Formula; Symmetry; System; expt.; Functional; Remark; Result
orthorhombic In₃PAsSb(010) slab; Imm2, orthorhombic; 8.9-Å-thick slab; -; TPSS; -; ionization potential 4.68 eV
orthorhombic RbAlHf₂SO₅; Pmmm, orthorhombic; -; -; DFT-LDA; -; atomic volume 15.6 Å³ per atom
trigonal ZrSnTe₄; P-3m1, trigonal; -; -; r2SCAN+D3(BJ); -; density of states within about 0.4 eV of the Fermi energy 0.292 states/eV per atom
NbSiC2; P3m1; -; -; DFT (r2SCAN); -; density of states within about 0.4 eV of the Fermi energy 0.329 states/eV per atom
IrPtO4; Cmmm; N substituting for O (next to 1 Ir and 2 Pt), 1 in 16; -; SevenNet-l3i5 (machine-learned potential); -; ΔE_sub 2.52 eV
MgFeF4; Cmmm; (010) surface, 10.3 Å film; -; DFT (PBEsol); -; total magnetic moment per atom 0.67 μ_B/atom
Ti2GaAl; Pmmm; (110) surface, 9.2 Å film; -; DFT (PBEsol); -; vacuum work function 4.37 eV
monoclinic Co₃Cu₂; C2/m, monoclinic; -; -; MEAM (force field); -; min. optical phonon freq. at Γ (imag. as negative) 159.0 1/cm
Pd3P2S8; P-3m1; Sn substituting for P, 1 in 4; -; r2SCAN+D3(BJ); doubtful; ΔE_sub 1.32 eV
orthorhombic TiNbMo₂; Imm2, orthorhombic; -; -; DFT (PBE); -; E_f -0.13 eV per atom
α-cristobalite silicon dioxide; P4₁2₁2, tetragonal; -; volume 14.36 Å³/atom (301 K, diffraction); PET-OMat-S (machine-learned potential); -; atomic volume 15.3 Å³ per atom
InGaB2N4; Pm; -; -; DFT (r2SCAN); -; calculated band gap 2.18 eV